DFT results

With r2SCAN, we obtain for In3O4 [#166] a density of 6.71 g/cm³, an energy above competing phases of 158 meV/atom, a cohesive energy of 4.26 eV/atom and a states at Fermi level of 0.12 per eV per atom. Calculations on CaPtH6 [#166] with r2SCAN yield a magnetic moment of 0.00 μB per atom. Calculations on LiCo2Ga [#139] with r2SCAN yield a bulk modulus of 122 GPa. Calculations on PtB [#194] with r2SCAN yield a volume of 11.0 Å³ per atom. When PtB (P63/mmc) is measured, the volume is 9.91 Å³/atom (diffraction). Calculations on Ca6CoPd8Si3 [#12] with PBEsol yield a formation energy of -0.75 eV per atom. With r2SCAN+rVV10, we obtain for FrMoO3F [Cmm2] a volume of 16.9 Å³ per atom. With r2SCAN, we obtain for V6WO12 [#148] a volume of 10.1 Å³ per atom. Calculations on MnCo2Ga4 [P4/mmm] with r2SCAN yield a shear modulus of 66 GPa and a Young's modulus of 165 GPa. Calculations on AlB3C3 [#62] with r2SCAN yield a bulk modulus of 178 GPa. Calculations on Y3SbO7 [#38] with r2SCAN+rVV10 yield a formation energy of -3.26 eV per atom. With r2SCAN, we obtain for W6Ge [#129] a volume of 15.7 Å³ per atom. Calculations on BC3N [#160] with r2SCAN yield a bulk modulus of 420 GPa. With diffusion Monte Carlo on cohesion (with LDA's fixed nodes), we obtain for SiPN3 [Cc] a cohesive energy by diffusion Monte Carlo of 5.31 eV per atom. With r2SCAN+rVV10, we obtain for Ni3In2Bi5 [I4/mmm] a formation energy of 0.13 eV per atom. Calculations on Si2Se3 [#147] with r2SCAN+rVV10 yield a magnetic moment of 0.00 μB per atom. Calculations on the (0001) surface of 2H-VS2 [#194] with r2SCAN+rVV10 yield a surface energy of 0.18 J/m². With HSE06, we obtain for ordered Hg0.5Zn0.5F2 [#88] a theoretical band gap of 4.02 eV. Calculations on Fe3Ge2Te6 [#163] with r2SCAN yield a density of 6.04 g/cm³, a cohesive energy of 3.21 eV/atom and a states at Fermi level of 0.054 per eV per atom. With r2SCAN, we obtain for Ba3BiSnO4 [#129] a formation energy of -2.05 eV per atom. Calculations on PdCuC [P-1] with r2SCAN yield a formation energy of 0.01 eV per atom. Calculations on GdZrO4 [#14] with r2SCAN yield a largest atomic moment of 6.81 μB, a magnetisation of 0.00 T and a lead of parallel spins over the best other order of -1 meV per magnetic atom. Calculations on Ti6VTc3O20 [#109] with r2SCAN+U yield a bulk modulus of 241 GPa. With r2SCAN, we obtain for ordered In0.5Ga1.5O3 [#8] a bulk modulus of 100 GPa. Calculations on LaMnFeCrN4 [#129] with r2SCAN (remark: the magnetic order is undecided) yield a largest atomic moment of 3.36 μB, a magnetisation of 0.00 T, a size of the spin polarisation at Fermi level of 0.00 % and a lead of parallel spins over the best other order of -57 meV per magnetic atom. Calculations on K4PbO4 [#2] with HSE06 yield a theoretical least direct gap of 3.23 eV and a theoretical band gap with spin-orbit coupling of 3.24 eV. Calculations on Cu2FeF6 [#15] with r2SCAN+U yield a density of 4.72 g/cm³ and an energy above competing phases of 63 meV/atom. Calculations on the (101) surface of La2MoO6 [#121] with r2SCAN yield a surface energy of 0.65 J/m². Calculations on La2Co3Ru [#12] (double counting: fixed, bands: r2scan, kelvin: 600) with r2SCAN+DMFT at 600 K with a fixed double counting, paramagnetic yield a paramagnet's gap by DMFT of 0.0 eV, a paramagnet's largest lasting local moment along one axis by DMFT of 0.56 μB and a largest instantaneous local moment along one axis by DMFT of 1.53 μB. Calculations on Hf2TiNbGa2 [#115] with r2SCAN yield a magnetic moment of 0.00 μB per atom. Calculations on Ti2CuSn [Cmcm] with r2SCAN yield a magnetic moment of 0.00 μB per atom. Calculations on HoTi3Sn [#139] with r2SCAN yield a formation energy of -0.35 eV per atom. With r2SCAN+rVV10, we obtain for Ag3PtSbTe4 [#14] a magnetic moment of 0.00 μB per atom.